First-principles data

When Ca3BCNCl2 (Pnma) (at 600 K) is calculated with DFT (r2SCAN), the lattice component of thermal conductivity (κl) is 1.7 W/m·K, the isotope-pure lattice thermal conductivity (LTC) is 1.8 W/m·K, the lattice contribution to the thermal conductivity with 100 nm grains is 1.6 W/m·K, the lattice contribution to the thermal diffusivity is 0.84 mm²/s, the isochoric heat capacity Cv is 2.06 MJ/(m³ K) and the heat-capacity-weighted anharmonic linewidth (% of frequency) is 4.1. We ran r2SCAN + SOC on holes in the valence band of CdIn4As4S (R3m) (remark: The undoped crystal's own electrons and holes change the coefficient by 10 μV/K or more up to 10¹⁸ per cm³ at 300 K, up to 10¹⁹ at 600 K and up to 10²⁰ at 900 K, and the second set's often at heavier doping and lower temperature too. Those values, of which some even have their sign reversed, hang on the gap, and on giving electrons and holes the same relaxation time. r2SCAN usually makes a gap too narrow. HSE06 gives these bands a gap of 0.39 eV) and found that its Seebeck coefficient S at T = 900 K and doping concentration 1e+18 cm⁻³ is -99 μV K⁻¹, its Seebeck coefficient S at T = 900 K and doping concentration 1e+19 cm⁻³ is 31 μV K⁻¹, its Seebeck coefficient S at T = 900 K and doping concentration 1e+20 cm⁻³ is 184 μV K⁻¹ and its Seebeck coefficient S at T = 900 K and doping concentration 1e+21 cm⁻³ is 86 μV K⁻¹. When Rb2Ti(IO3)6 (R-3) (at 300 K) is calculated with DFT (r2SCAN), the upper cut-off frequency enclosing 50% of the integrated spectral thermal conductivity κ(ω) is 35 cm⁻¹ and the upper cut-off frequency enclosing 90% of the integrated spectral thermal conductivity κ(ω) is 206 cm⁻¹. We ran DFT (r2SCAN) on PbGaO(BO3) (Pnma) and found that its one-dimensional rms displacement of Pb atoms at 0 K is 0.033 Å, its one-dimensional rms displacement of Ga atoms at 0 K is 0.038 Å, its one-dimensional rms displacement of B atoms at 0 K is 0.052 Å and its one-dimensional rms displacement of O atoms at 0 K is 0.055 Å. We ran HSE06 + SOC on electrons in Ba2TeF2 (I4/mmm) and found that its Seebeck coefficient S at T = 600 K and doping concentration 1e+18 cm⁻³ is -545 μV K⁻¹, its Seebeck coefficient S at T = 600 K and doping concentration 1e+19 cm⁻³ is -348 μV K⁻¹, its Seebeck coefficient S at T = 600 K and doping concentration 1e+20 cm⁻³ is -170 μV K⁻¹ and its Seebeck coefficient S at T = 600 K and doping concentration 1e+21 cm⁻³ is -64 μV K⁻¹. We ran HSE06 + SOC on holes in the valence band of ordered Ga0.5Al0.5N (I-42d) and found that its Seebeck coefficient S at T = 900 K and doping concentration 1e+18 cm⁻³ is 816 μV K⁻¹, its Seebeck coefficient S at T = 900 K and doping concentration 1e+19 cm⁻³ is 618 μV K⁻¹, its Seebeck coefficient S at T = 900 K and doping concentration 1e+20 cm⁻³ is 420 μV K⁻¹ and its Seebeck coefficient S at T = 900 K and doping concentration 1e+21 cm⁻³ is 228 μV K⁻¹. When NaPb2IO6 (P2_1/c) is calculated with DFT (r2SCAN), the wavenumber of the highest-lying longitudinal polar phonon is 706 cm⁻¹. We ran PBEsol + SOC on the Mg-Ta-Ru-Rh compound MgTaRuRh (F-43m) and found that its unscreened plasma energy ħω_pl is 1.8 eV, its vF,rms is 0.44 ×10⁶ m/s, its electronic density of states N(EF) for both spin directions is 0.09 per eV per atom, its electron-phonon interaction constant λel-ph is 0.04, its transport e-ph coupling strength (λtr) is 0.04 and its phonon energy ħω where cumulative λtr(ω) reaches λtr/2 is 20 meV. We ran DFT (r2SCAN) on Ba3P6O6N8 (P-3) (at 600 K) and found that its size of cubic forces relative to harmonic forces in per cent for classical thermal motion is 18, its 100 × τ_4ph⁻¹/τ_total⁻¹ for heat-carrying modes is 11 and its percentage contribution of tunneling to thermal conductivity is 19. We ran r2SCAN+rVV10 on PuOBr (P4/nmm) and found that its volume is 20.0 Å^3/atom. In the lab, it shows a volume of 20.41 Å³/atom (diffraction). We ran DFT (r2SCAN) on ErBi2O4Br (P4/mmm) and found that its formation enthalpy is -2.20 eV atom⁻¹. We ran DFT (r2SCAN) on BaGe4O9 (P321) and found that its maximum squared thickness-shear coupling factor is 0.3 %, its maximum effective transverse piezoelectric coefficient e31,f is 0.17 C/m2 and its maximum piezoelectric energy-harvesting figure of merit (FOM) is 0.3 GPa. When CaNbSi2O7 (C2) (at 300 K) is calculated with DFT (r2SCAN), the lattice thermal conductivity κL in the a direction is 4.2 W/m·K, the κL along b is 3.1 W/m·K and the LTC along the c-axis is 4.7 W/m·K. When CB electrons in fersmite (CaNb2O6) is calculated with r2SCAN + SOC (remark: The electrons are so heavy that they may hop rather than move in bands, which the calculation assumes), the Seebeck coefficient S at T = 900 K and doping concentration 1e+18 cm⁻³ is -862 μV K⁻¹, the Seebeck coefficient S at T = 900 K and doping concentration 1e+19 cm⁻³ is -664 μV K⁻¹, the Seebeck coefficient S at T = 900 K and doping concentration 1e+20 cm⁻³ is -465 μV K⁻¹ and the Seebeck coefficient S at T = 900 K and doping concentration 1e+21 cm⁻³ is -265 μV K⁻¹. We ran HSE06 + SOC on CdSnSbAs (I2_12_12_1) and found that its σa/τ (undoped, 300 K) is 0.37 ×10¹⁸ per Ω m s, its σa/τ (undoped, 600 K) is 1.0 ×10¹⁸ per Ω m s, its σa/τ (undoped, 900 K) is 1.9 ×10¹⁸ per Ω m s, its relaxation-time-normalized electrical conductivity of the undoped crystal parallel to the b axis at 300 K is 0.31 ×10¹⁸ per Ω m s, its relaxation-time-normalized electrical conductivity of the undoped crystal parallel to the b axis at 600 K is 0.89 ×10¹⁸ per Ω m s and its relaxation-time-normalized electrical conductivity of the undoped crystal parallel to the b axis at 900 K is 1.7 ×10¹⁸ per Ω m s. We ran DFT (r2SCAN) on the W-Co compound WCo3 (Pmmn) and found that its first moment of the normalized tungsten partial phonon density of states is 133 cm⁻¹ and its first moment of the normalized cobalt partial phonon density of states is 222 cm⁻¹. When CB electrons in ringwoodite (Mg2SiO4) is calculated with r2SCAN + SOC, the Seebeck coefficient S at T = 900 K and doping concentration 1e+18 cm⁻³ is -520 μV K⁻¹, the Seebeck coefficient S at T = 900 K and doping concentration 1e+19 cm⁻³ is -324 μV K⁻¹ and the Seebeck coefficient S at T = 900 K and doping concentration 1e+20 cm⁻³ is -145 μV K⁻¹. When SrPtIrO6 (P312) (at 300 K) is calculated with DFT (r2SCAN), the lattice thermal conductivity κL in the a direction is 11 W/m·K, the κL along b is 11 W/m·K and the LTC along the c-axis is 3.5 W/m·K. We ran HSE06 + SOC on holes in the valence band of BaPbSi2O6 (Cmcm) and found that its Seebeck coefficient S at T = 600 K and doping concentration 1e+18 cm⁻³ is 796 μV K⁻¹, its Seebeck coefficient S at T = 600 K and doping concentration 1e+19 cm⁻³ is 597 μV K⁻¹, its Seebeck coefficient S at T = 600 K and doping concentration 1e+20 cm⁻³ is 399 μV K⁻¹ and its Seebeck coefficient S at T = 600 K and doping concentration 1e+21 cm⁻³ is 202 μV K⁻¹. When CB electrons in K2NaTlF6 (potassium sodium thallium fluoride) (Fm-3m) is calculated with r2SCAN + SOC, the Seebeck coefficient S at T = 600 K and doping concentration 1e+18 cm⁻³ is -548 μV K⁻¹, the Seebeck coefficient S at T = 600 K and doping concentration 1e+19 cm⁻³ is -351 μV K⁻¹, the Seebeck coefficient S at T = 600 K and doping concentration 1e+20 cm⁻³ is -167 μV K⁻¹ and the Seebeck coefficient S at T = 600 K and doping concentration 1e+21 cm⁻³ is -47 μV K⁻¹. We ran r2SCAN + SOC on CB electrons in SrGa4O7 (strontium gallium oxide) (Pmn2_1) and found that its Seebeck coefficient S at T = 600 K and doping concentration 1e+18 cm⁻³ is -452 μV K⁻¹, its Seebeck coefficient S at T = 600 K and doping concentration 1e+19 cm⁻³ is -258 μV K⁻¹ and its Seebeck coefficient S at T = 600 K and doping concentration 1e+20 cm⁻³ is -97 μV K⁻¹. When the Pr-Mg-Ni compound Pr2MgNi2 (P4/mbm) is calculated with DFT (r2SCAN) (remark: without LO-TO splitting), the highest Γ-point phonon frequency is 217 cm⁻¹. We ran r2SCAN+rVV10 on C3H9BF3P (P2_1/m) and found that its highest phonon frequency ω_max is 3149 cm⁻¹, its average phonon frequency is 1105 cm⁻¹, its ΘD from the first moment of the phonon DOS is 2120 K, its largest gap in the vibrational density of states (VDOS) is 1545 cm⁻¹, its zero-point energy is 205.5 meV/atom and its heat capacity per unit mass at constant volume and 298 K is 1.27 kJ/(kg K). We ran HSE06 + SOC on holes in the valence band of Zn(NO3)2 (R-3) (remark: The holes are so heavy that they may hop rather than move in bands, which the calculation assumes) and found that its largest ratio of power factor to scattering time at 300 K is 14 ×10¹⁰ W/(m K² s), its largest ratio of power factor to scattering time at 600 K is 15 ×10¹⁰ W/(m K² s) and its largest ratio of power factor to scattering time at 900 K is 13 ×10¹⁰ W/(m K² s).